DFT results

In experiments on KAg2SbS4 (I-42m), a = 6.886, c = 8.438 Å (diffraction). KAg₂SbS₄ (space group I4̄2m) was studied in r2SCAN+rVV10, where its length of lattice vector a equals 6.865 Å and its cell parameter along the c axis equals 8.349 Å. NH₆AsO₄ (ADA) (space group I4̄2d) was studied in r2SCANh, where its calculated direct band gap equals 6.19 eV. In the lab, ZnSb (Pbca) shows a band gap of 0.56 eV (298 K, from conductivity slope or optical absorption edge, not stated which). Within G0W0 and the Wannier-Mott model, for the lowest exciton, which may be dark or indirect, orthorhombic zinc monoantimonide (space group Pbca) (at the r²SCAN equilibrium geometry) (remark: estimated for the indirect exciton, with the direct one at 0.88 eV, and with the binding by the Wannier–Mott model) is found to have a calculated Eg,opt of 0.57 eV. In experiments on OsB2 (Pmmn), the Young's modulus is 410 GPa. Within r2SCAN+D4, RuB2-type osmium diboride is found to have an effective isotropic shear modulus μ of 184 GPa, an E_iso of 466 GPa, a polycrystalline Poisson's ratio ν of 0.265, an elastic modulus C11 of 579 GPa, an elastic modulus C12 of 183 GPa and an elastic modulus C13 of 130 GPa. When CsPbI3 (Pnma) is measured, the formation enthalpy is -538.9 kJ/mol (solution calorimetry in DMSO). Within PBE, black orthorhombic cesium lead triiodide is found to have a formation enthalpy of -1.04 eV/atom. Within rVV10, RbAg₂SbS₄ (space group P3₂21) is found to have a formation enthalpy of -0.41 eV/atom. BaZnP₂O₇ (barium zinc pyrophosphate) (space group P1̄) was studied in PBE+D3 (remark: of the electrons alone, at long wavelengths), where its optical index n equals 1.74 and its birefringence δ equals 0.0533. FeSO4 (space group Pnma) was studied in r2SCAN, where its crystal cohesive energy equals 4.61 eV/atom. In experiments on LaScO3 (Pnma), the band gap is 6.0 eV (onset of optical conductivity). Within an optimally tuned hybrid with spin-orbit coupling, orthorhombic lanthanum scandate (at the r²SCAN equilibrium geometry) is found to have a calculated band gap of 6.38 eV. In the lab, BaCuB2O5 (C2) shows a volume of 13.04 Å³/atom (diffraction). Within LDA, BaCuB₂O₅ (space group C2) is found to have a mean atomic volume of 12.4 Å³/atom. As measured, SrF2 (Fm-3m) has a C44 of 31.28 GPa (fluorite, single crystal, 300 K, ultrasonic). Within revPBE, strontiofluorite (strontium fluoride) is found to have an elastic modulus C33 of 107 GPa, an elastic modulus C44 of 24.3 GPa and an elastic modulus C66 of 24.3 GPa. Within B3LYP, tetragonal strontium tungstate is found to have a highest phonon frequency as q → 0 including the nonanalytic term of 933 1/cm. In the lab, CaTe2O5 (P21/c) shows a volume of 16.87 Å³/atom (293 K, diffraction). CaTe2O5 (space group P21/c) was studied in revPBE+D3, where its mean atomic volume equals 16.6 Å³/atom. Measurements on KI (Fm-3m) find a formation enthalpy of -330 kJ/mol (298 K, thermochemical table). Within HSE06, corrected for spin-orbit coupling, B1 potassium iodide is found to have a formation enthalpy of -1.62 eV/atom. In experiments on Sn (Fd-3m), the volume is 34.19 Å³/atom (diffraction). Within LDA, diamond cubic tin is found to have a mean atomic volume of 33.9 Å³/atom. Within LDA, tetradymite-type Sb₂Te₂Se is found to have a formation enthalpy of -0.18 eV/atom. NaYbS2 (space group R-3m) was studied in B3LYP, where its calculated direct band gap equals 1.84 eV. When CaTa2O6 (phase not stated) is measured, the static permittivity is 21.2 (ceramic, microwave frequency). aeschynite-type calcium metatantalate was studied in PBEsol, where its static dielectric constant κ equals 39.4. In the lab, BaTe4O9 (monoclinic) shows a static permittivity of 17.5 (ceramic, microwave frequency). Within r2SCAN+D4, BaTe₄O₉ (space group C2/c) is found to have a static dielectric constant κ of 18.2. K3B6O10Br (space group R3m) was studied in r2SCAN+D4, where its formation enthalpy equals -2.55 eV/atom. Experiment gives SnO2 (P42/mnm) a formation enthalpy of -577.6 kJ/mol (tetragonal, 298.15 K). rutile SnO2 (space group P42/mnm) was studied in HSE06, corrected for spin-orbit coupling, where its formation enthalpy equals -1.68 eV/atom. Tl₂Hg₃Se₄ (space group C2/c) was studied in r2SCAN-L, where its length of lattice vector a equals 12.337 Å, its length of lattice vector b equals 7.014 Å, its cell parameter along the c axis equals 13.729 Å and its β equals 115.39 deg. TmPt3 (space group Pm-3m) was studied in HSEsol (remark: 4f moments left out), where its magnetic moment per atom equals 0.06 μ_B/atom. Experiment gives SnO (P4/nmm) a formation enthalpy of -1.46 eV/atom (298 K). α-stannous oxide (space group P4/nmm) was studied in r2SCAN, where its formation enthalpy equals -1.36 eV/atom.